Crystal  Symmetry  System  Functional  Result  experiment
Al2Ga5InN8  P-42m  Si atom occupying a Ga lattice site (Si_Ga) (site 1 of 2), substituted fraction x = 1/10  r2SCAN  lattice constant a 4.527 Å; lattice constant c 9.013 Å; mean distance from the doped site to its 4 nearest neighbours 1.789 Å; change in volume per atom -0.422 %  -
Heusler AlCu2Ti  -  Re atom occupying a Cu lattice site (Re_Cu), 12.5% Re-doped  r2SCAN  lattice constant a 6.012 Å; mean distance from the doped site to its 8 nearest neighbours 2.620 Å; change in volume per atom 1.583 %  -
barium titanium oxide  C222_1  As atom occupying an O lattice site (As_O) (site 5 of 5), substituted fraction x = 1/18  r2SCAN  lattice constant a 5.780 Å; lattice constant b 10.30 Å; lattice constant c 14.50 Å; mean distance from the doped site to its 2 nearest neighbours 2.483 Å; change in volume per atom 7.968 %  -
GeSbF5  P1  Bi atom occupying a Sb lattice site (Bi_Sb) (site 1 of 2), substituted fraction x = 1/4  rVV10  lattice constant a 6.043 Å; lattice constant b 5.885 Å; lattice constant c 7.170 Å; mean distance from the doped site to its 5 nearest neighbours 2.315 Å; change in volume per atom -0.994 %  -
rhombohedral perovskite AlBiO3  -  -  HSE06  lattice constant a 5.365 Å; lattice constant c 13.36 Å; density 8.496 g/cm³; mean distance to the nearest neighbour 1.947 Å; mean distance from Al to its 6 nearest neighbours 1.925 Å  a = 5.375, c = 13.391 Å (powder), density = 8.201 g/cm³ (perovskite, from unit-cell volume)
CaGe2O5  P-1  C substituting for O (site 4 of 5), 10% C  HSE06  lattice constant a 5.351 Å; lattice constant b 5.701 Å; lattice constant c 7.013 Å; mean distance from the doped site to its 2 nearest neighbours 1.918 Å; change in volume per atom 2.459 %  -
RhCoNb6  Pm-3  -  r2SCAN  lattice constant a 5.104 Å; density 8.982 g/cm³; mean distance to the nearest neighbour 2.614 Å; mean distance from Nb to its 14 nearest neighbours 2.966 Å  -
NbS2Br2  -  ultrathin sheet  HSE06  lattice constant a 6.663 Å; lattice constant b 11.34 Å; height between the outermost atoms 4.036 Å  -
CuRh5  P4/mmm  -  r2SCAN  lattice constant a 2.690 Å; lattice constant c 11.12 Å; density 11.93 g/cm³; mean distance to the nearest neighbour 2.642 Å; shortest distance between two atoms 2.616 Å  -
Sn2Ir  Fm-3m  Ge atom occupying a Sn lattice site (Ge_Sn), 6.25% Ge-doped  r2SCAN  lattice constant a 6.338 Å; mean distance from the doped site to its 4 nearest neighbours 2.680 Å; change in volume per atom -1.406 %  -
CuSr2  C2/m  -  r2SCAN  lattice constant a 15.79 Å; lattice constant b 4.349 Å; lattice constant c 6.888 Å  -
BaRh4O8  R-3m  -  r2SCAN  lattice constant a 6.132 Å; lattice constant c 18.28 Å  -
Al3Ga2N4P  I-4m2  As atom occupying a N lattice site (As_N) (next to 4 Al), substituted fraction x = 1/20  r2SCAN  lattice constant a 3.322 Å; lattice constant c 22.88 Å; mean distance from the doped site to its 4 nearest neighbours 2.287 Å; change in volume per atom 3.397 %  -
W3HfC4  P-1  Zr atom occupying a W lattice site (Zr_W) (site 2 of 2), substituted fraction x = 1/12  r2SCAN  lattice constant a 3.139 Å; lattice constant b 5.420 Å; lattice constant c 5.485 Å; mean distance from the doped site to its 6 nearest neighbours 2.270 Å; change in volume per atom 1.446 %  -
Ruddlesden-Popper Ba2ZrO4  I4/mmm  -  HSE06  lattice constant a 4.187 Å; lattice constant c 13.42 Å  a = 4.205, c = 13.587 Å (diffraction)
scheelite-type YVO4  I41/a  Zn substituting for V, 1 in 4  r2SCAN  lattice constant a 5.085 Å; lattice constant c 11.22 Å; mean distance from the doped site to its 4 nearest neighbours 1.920 Å; change in volume per atom 2.422 %  -